| crystal | space group | experiment | method | remark | ΔE_f [eV/atom] |
|---|---|---|---|---|---|
| K2S | P42/mnm | K2S (Fm-3m): formation enthalpy -380.6 kJ/mol (powder, 298.15 K, National Bureau of Standards selected value from evaluated thermochemical measurements) | r2SCAN+rVV10 | doubtful: it includes the strain energy of another functional's geometry | -1.17 |
| ZrSiC₂ | #186 | - | DFT-LDA | doubtful: it includes the strain energy of another functional's geometry | 0.03 |
| AuAl6Si2 | P-62m | - | r²SCAN | - | 0.01 |
| Mg₂Zn₂SnGeO₈ | #12 | - | HSE | - | -2.00 |